HfTiSi4 (Amm2, No. 38) was studied in GGA-PBEsol, where its V/N equals 14.9 Å^3/atom.
PdNi6Al (P4/mmm, No. 123) (-1.6% biaxial strain in the (001) plane) was studied in GGA-PBEsol, where its DOS within ~0.2 eV of EF equals 1.288 states/eV per atom, its spin polarisation near the Fermi level equals -55.22 %, its largest on-site spin moment equals 0.438 Bohr magnetons, its total energy per atom referenced to zero strain equals 4.622 meV per atom and its average in-plane normal stress (+ tensile, − compressive) equals -4.034 GPa.
Within GGA-PBE, WIrO4 (Pmmm, No. 47) (-1% uniaxial strain along [100]) is found to have a DOS within ~0.4 eV of EF of 0.477 states/eV per atom.
Within r²SCAN, MnFe2Ni9 (Cmmm) is found to have a net spin moment of 1.33 μ_B/atom.
Within AM05, MnTe (P6_3/mmc, No. 194) (+2% biaxial strain in the (0001) plane, other dimensions held) (remark: doubtful) is found to have a DOS within ~0.2 eV of EF of 0.319 states/eV per atom.
Pb2SnHfO6 (P4/mmm, No. 123) was studied in SevenNet-l3i5 (machine-learned potential), where its V/N equals 14.2 Å^3/atom.
Within B3LYP, WMoSSe3 (P3m1) (-1% uniaxial strain along [11-20]) is found to have a computed direct gap Eg,dir of 1.933 eV.
Within GGA-PBEsol, cubic ZrO2 (Fm-3m) (remark: without LO-TO splitting) is found to have a highest-frequency Γ mode without LO–TO splitting of 566 cm⁻¹. Experiment gives ZrO2 (monoclinic, P21/c) a highest zone-centre phonon of 757 cm⁻¹ (highest Raman-active mode, Raman spectroscopy).
Within SCAN, Ag3Sn (Fm-3m, No. 225) is found to have a V/N of 18.7 Å^3/atom. Measurements on Ag3Sn (Pmmn) find a volume of 18.49 Å³/atom (diffraction).
Within GFN1-xTB (tight binding), alpha-Ga2O3 (R-3c, No. 167) (+1.2% uniaxial strain along [11-20]) is found to have a total energy per atom referenced to zero strain of 0.595 meV per atom and an applied uniaxial stress (σ > 0 for tension) of 1.576 GPa.
Within GGA-PBEsol, alpha-quartz SiO2 (P3221) is found to have a V/N of 12.1 Å^3/atom. Measurements on it find a volume of 12.58 Å³/atom (diffraction).
Ca2BiTaO6 (P4/mmm) was studied in r²SCAN, where its E_form equals -2.33 eV atom⁻¹.